| Formula | Symmetry | System | Functional | Remark | Result | observed |
|---|---|---|---|---|---|---|
| γ-copper(I) bromide | F-43m | - | LDA | - | theoretical band gap 0.20 eV | band gap 2.91 eV (γ, 298 K, direct) |
| AlB2-type titanium diboride | P6/mmm | under 4 GPa | CHGNet 0.3.0 (machine-learned potential) | without LO-TO splitting | maximum zone-center phonon frequency (no LO-TO splitting) 616 1/cm | - |
| Sn<sub>3</sub>HfO<sub>8</sub> | Fmm2 | under 3 GPa | GGA-PBEsol | - | atomic volume 28.3 Å³/atom | - |
| CHfSiO<sub>6</sub> | P1 | under biaxial strain of +3% in the (100) plane | GGA-PBEsol | - | lattice parameter a 4.273 Å; length of lattice vector b 5.186 Å; cell length c 5.418 Å; ρ<sub>calc</sub> 4.738 g/cm^3; average nearest-neighbor distance 1.528 Å; shortest C nearest-neighbour distance 1.334 Å | - |
| NiCoSi<sub>4</sub> | R-3m | under biaxial strain of +2% in the (0001) plane | LDA | - | D(E) averaged from about 0.2 eV below to about 0.2 eV above E<sub>F</sub> 0.199 states/eV per atom; E<sub>strained</sub> − E<sub>unstrained</sub> 11.57 meV per atom; mean in-plane stress σ<sub>∥</sub> (positive = tensile) 7.173 GPa | - |
| MgCd5Se3Te3 | P3m1 | +1% uniaxial strain along [0001] | GGA-PBEsol | doubtful: the gap is so narrow that the bands may be inverted | electron effective mass m* 0.06 m_e | - |
| ordered In<sub>0.2</sub>Ga<sub>0.8</sub>P<sub>0.6</sub>As<sub>0.4</sub> | R3m | - | GGA-PBEsol | - | E<sub>f</sub> -0.31 eV/atom | - |
| TaZrSiGe | Pmm2 | - | GGA-PBE | - | D(E) averaged from about 0.2 eV below to about 0.2 eV above E<sub>F</sub> 0.429 states/eV per atom | - |
| magnesium diselenite | C2/c | - | LDA | - | direction-averaged hole mass m<sub>h</sub> (harmonic mean) 1.922 m_e | - |
| ordered AlTa<sub>0.5</sub>Nb<sub>0.5</sub>N<sub>2</sub>O | P1 | under biaxial strain of -2% in the (001) plane | SevenNet-l3i5+D3(BJ) (machine-learned potential) | - | E<sub>strained</sub> − E<sub>unstrained</sub> 5.196 meV per atom; mean in-plane stress σ<sub>∥</sub> (positive = tensile) -2.435 GPa | - |
| alpha-quartz-type GaAsO4 | P3121 | - | GGA-PBEsol | - | lattice parameter a 4.988 Å; cell length c 11.50 Å; ρ<sub>calc</sub> 4.194 g/cm^3; average nearest-neighbor distance 1.736 Å | a = 5 Å (low quartz type), density 4.2 g/cm³ (hexagonal) |
| ordered NaTa<sub>0.5</sub>Nb<sub>0.5</sub>O<sub>3</sub> | R3 | - | r²SCAN | - | atomic volume 11.9 Å³/atom | - |
| Al<sub>3</sub>NP<sub>2</sub> | P3m1 | - | PBE+D3 | doubtful: it includes the strain energy of another functional's geometry | E<sub>f</sub> -0.61 eV/atom | - |
| hafnium germanate | Cmmm | - | GGA-PBEsol | - | atomic volume 10.9 Å³/atom | HfGeO4 (I41/a): volume 10.34 Å³/atom (diffraction) |
| AlCuCoTa | Pmm2 | - | r²SCAN | - | theoretical band gap 0.00 eV | - |
| Pt<sub>5</sub>PdGe<sub>3</sub> | Amm2 | under 4 GPa | GGA-PBE | - | D(E) averaged from about 0.2 eV below to about 0.2 eV above E<sub>F</sub> 0.224 states/eV per atom | - |
| ZnHgCdTe<sub>3</sub> | Cm | Cm atomic arrangement with 57% mixed pairs | PET-OMat-S (machine-learned potential) | - | total energy with respect to the Cm configuration with 71% unlike-atom pairs -0.496 meV per atom | - |
| cubic zinc sulfide | - | under biaxial strain of +1% in the (111) plane | LDA | - | E<sub>strained</sub> − E<sub>unstrained</sub> 2.005 meV per atom; mean in-plane stress σ<sub>∥</sub> (positive = tensile) 1.691 GPa | - |
| AlBiSc<sub>2</sub>O<sub>6</sub> | R3 | - | GGA-PBE | - | theoretical direct band gap 2.637 eV | - |
| ordered Cd<sub>0.5</sub>Hg<sub>0.5</sub>S<sub>0.5</sub>Te<sub>0.5</sub> | Pmm2 | under biaxial strain of +1% in the (001) plane | WC | - | theoretical band gap 0.00 eV | - |
| molybdenum diselenide | - | nanosheet, both in-plane lattice constants changed by +2% | HSE06@PBE | - | valence band maximum below the vacuum level 5.52 eV | - |
| Ni<sub>2</sub>CoGe<sub>6</sub> | I4/mmm | - | r²SCAN | - | D(E) averaged from about 0.2 eV below to about 0.2 eV above E<sub>F</sub> 0.358 states/eV per atom | - |
| cinnabar (HgS) | P3221 | - | LDA | - | atomic volume 21.8 Å³/atom | volume 23.55 Å³/atom (diffraction) |
| double perovskite Sr2AlTaO6 | Fm-3m | - | GGA-PBEsol | - | atomic volume 11.7 Å³/atom | - |
| Al<sub>3</sub>P<sub>2</sub>As | I-4m2 | - | GGA-PBE | - | direction-averaged hole mass m<sub>h</sub> (harmonic mean) 0.306 m_e | - |
| BaCu2PI | I4mm | on the lattice of BaCu2PBr | PBE+D3 | - | theoretical direct band gap 0.689 eV | - |
| lanthanum copper oxyselenide | P4/nmm | under biaxial strain of -0.5% in the (110) plane | GGA-PBEsol | - | lattice parameter a 4.015 Å; cell length c 8.600 Å; ρ<sub>calc</sub> 7.126 g/cm^3; average nearest-neighbor distance 2.417 Å; shortest Se nearest-neighbour distance 2.480 Å; d<sub>max</sub> from Se to its first coordination shell 2.480 Å | unstrained LaCuOSe (P4/nmm): a = 4.067, c = 8.801 Å |
| PdCo<sub>2</sub>RuSi<sub>8</sub> | P4/mmm | - | GGA-PBE | - | D(E) averaged from about 0.4 eV below to about 0.4 eV above E<sub>F</sub> 0.328 states/eV per atom | - |
| Ga<sub>2</sub>CuCo | Pmn2<sub>1</sub> | - | r²SCAN | - | D(E) averaged from about 0.2 eV below to about 0.2 eV above E<sub>F</sub> 0.463 states/eV per atom | - |
| Ni<sub>2</sub>PdTiSi<sub>4</sub> | Pm | under biaxial strain of -3% in the (001) plane | LDA | doubtful | d<sub>max</sub> from Ti to its first coordination shell 2.925 Å | - |
| anatase hafnium oxide | - | - | SCAN | doubtful: it includes the strain energy of another functional's geometry | E<sub>f</sub> -3.89 eV/atom | HfO2 (monoclinic, P21/c): formation enthalpy -3.9547 eV/atom (298 K) |
| ordered In<sub>0.25</sub>Ga<sub>0.75</sub>Se | P3m1 | - | PBE+D3 | - | theoretical direct band gap 0.508 eV | - |